Calculated properties

## orthorhombic CuSr$_{2}$O$_{3}$ [#71], +2.4% equibiaxial strain in (001)
LAK results
calculated band gap: 0.00 eV
experiment: unstrained CuSr2O3 (Immm): optical gap 1.5 eV (roughly, the absorption edge, at an unstated temperature)

## orthorhombic Ga$_{2}$Ag$_{3}$Ca [#65], -2% equibiaxial strain in (001)
HSE results
average volume per atom: 19.4 Å^3/atom

## CuAu-ordered AlGaN$_{2}$
GGA-PBEsol results
average volume per atom: 10.9 Å^3/atom

## tetragonal Ti$_{4}$ScHf$_{3}$P$_{4}$ [#107]
r²SCAN results
lowest zone-center optical phonon frequency (negative if imaginary): 114.9 cm-1

## orthorhombic Mn$_{2}$Fr$_{2}$BrCl$_{5}$ [#38]
HSE results
remark: not the ground state
maximum local spin moment: 4.611 μB

## TiNH [F-43m]
HSE results
calculated minimum direct band gap: 1.415 eV

## hexagonal AlZn$_{2}$La$_{3}$Mg$_{3}$ [#189]
GGA-PBEsol results
ΔH$_{f}$: -0.24 eV/atom

## tetragonal RuTi$_{2}$ [#139]
r²SCAN results
average volume per atom: 15.2 Å^3/atom

## tetragonal Al$_{2}$Zr$_{3}$Sc [#115]
HSE results
calculated band gap: 0.00 eV

## rhombohedral Ga$_{2}$CaB$_{2}$O$_{7}$ [#155]
HSE results
calculated minimum direct band gap: 5.793 eV

## trigonal BeSrSbH [#156], uniaxial strain ε = +3% along [0001]
GGA-PBEsol results
average volume per atom: 18.9 Å^3/atom

## monoclinic CaMgRa$_{2}$Se$_{4}$ [#10]
WC results
hole eff. mass (directional harmonic avg.): 0.335 mₑ

## In3Ga3As2Sb4 [P3m1]
r²SCANh+SOC results
calculated band gap: 0.45 eV

## tetragonal Zn$_{2}$Hg$_{2}$BeSe$_{5}$ [#119], uniaxial strain ε = +2.4% along [100]
HSE results
average volume per atom: 24.3 Å^3/atom

## tetragonal YC$_{2}$ [#139], -1% equibiaxial strain in (001)
GGA-PBEsol results
remark: without LO-TO splitting
ω$_{max}$(Γ): 1642 cm-1

## cubic AuRhNb$_{6}$ [#200]
mBEEF results
density of electronic states g(E) within roughly 0.2 eV on either side of the Fermi level: 0.915 states/eV per atom

## rhombohedral ZnMg$_{3}$Se$_{4}$ [#166], at a pressure of 7.5 GPa
r²SCAN results
calculated minimum direct band gap: 1.969 eV

## rhombohedral Lu$_{2}$C$_{3}$N$_{6}$ [#155], +0.75% equibiaxial strain in (10$\bar{1}$0)
r²SCAN results
remark: without LO-TO splitting
ω$_{max}$(Γ): 2084 cm-1
experiment: unstrained Lu2C3N6 (R-3c): highest zone-centre phonon 2080 cm⁻¹ (infrared)

## trigonal Mo$_{2}$WSe$_{2}$Te$_{4}$ [#156], -1% equibiaxial strain in (0001)
r²SCAN+rVV10+SOC results
average volume per atom: 24.2 Å^3/atom

## TaNb2Ru [F-43m], on the lattice of TaV2Ru
r²SCAN+rVV10 results
calculated band gap: 0.00 eV

## Cs2YbCl4 [I4/mmm]
rMS-RPBEl results
average volume per atom: 38.6 Å^3/atom

## monoclinic Al$_{3}$GaN$_{3}$Sb [#8]
HSE results
remark: doubtful
density of electronic states g(E) within roughly 0.2 eV on either side of the Fermi level: 0.154 states/eV per atom

## rhombohedral Sc$_{3}$BiS$_{2}$Te$_{4}$ [#160]
r²SCAN+D3(BJ) results
hole eff. mass (directional harmonic avg.): 0.317 mₑ

## trigonal Zn$_{4}$Mg$_{4}$S$_{5}$Se$_{3}$ [#156]
GGA-PBEsol results
single-crystal elastic constant C13: 40.26 GPa
single-crystal elastic constant C33: 109.2 GPa
single-crystal elastic constant C44: 15.65 GPa
Hill-averaged Poisson ratio: 0.345
longitudinal sound speed in the polycrystalline material: 5.018 km s⁻¹
polycrystalline shear wave velocity: 2.439 km s⁻¹